Crystal; Symmetry; Case; Theory; Result; lab value
fluorite-type chromium dioxide; Fm3̄m; -; r²SCAN; V/N 9 Å³/atom; CrO2 (P42/mnm): volume 9.50 Å³/atom (diffraction)
AuIr₃; R3̄m; biaxial ε∥ = +2%, (0001) plane; r²SCAN; "a 2.812 Å; c 26.88 Å; calculated density 20.93 g cm⁻³; mean nearest-neighbor separation 2.711 Å; smallest first-neighbour distance of iridium 2.678 Å; longest Ir bond length in the first coordination shell 2.857 Å"; -
ordered Si₀.₅Sn₀.₅; P3m1; (101̄0) biaxial strain, ε∥ = +2.4%, ε⊥ = 0; SevenNet-0 (machine-learned potential); "elastic strain energy 10.35 meV per atom; mean in-plane stress σ∥ (positive = tensile) 2.466 GPa"; -
Zn₃S₂Te; I4̄m2; -; PBEsol; ΔEf -0.6 eV per atom; -